Task: estimate the rVV10 result for Sn-site In in WSnS2Se2 (P-6m2, #187) (1-in-4 replacement) (remark: doubtful: it relaxed to a cell whose proportions differ from the given one's by over 8%).
Answer: substitutional energy -0.04 eV

Q: What does HSE06 give for Al-site Mo in AgAlTe2 (I-42d, #122) (1-in-8 replacement)?
A: The substitutional energy is 3.09 eV.

Task: estimate the HSE06+D3 result for a 2D sheet of InTe (R-3m, #166) (2-layer stack).
Answer: theoretical electronic band gap 1.57 eV
When InTe (P63/mmc) is measured, the band gap is 2.1 eV (film, 1 layer, scanning tunnelling spectroscopy).

Task: estimate the HSEsol result for a (11-20)-oriented BaRh2Zn surface (R-3m, #166) (slab thickness = 8.8 Å) (remark: doubtful: it includes the strain energy of another functional's geometry).
Answer: surface formation energy 1.17 J/m²

Q: What does PBEsol give for vanadium-site Al in A15 V3Au (Pm-3n, #223) (1-in-24 replacement)?
A: The substitutional energy is -0.60 eV.

Q: What does PBEsol give for a (100)-oriented BaAgGaGe2 surface (I-4m2, #119) (slab thickness = 6.9 Å)?
A: The surface formation energy is 0.73 J/m².

Task: estimate the r2SCAN result for Mo-site Sc in scheelite-type SrMoO4 (I41/a, #88) (1-in-4 replacement).
Answer: substitutional energy 4.62 eV

Q: What does LDA give for Ga substituting for Sn (next to 4 Si) in SiSn (Cm) (12.5% Ga)?
A: The electronic DOS in a window of about ±0.4 eV centered on the Fermi energy is 0.162 states/eV per atom.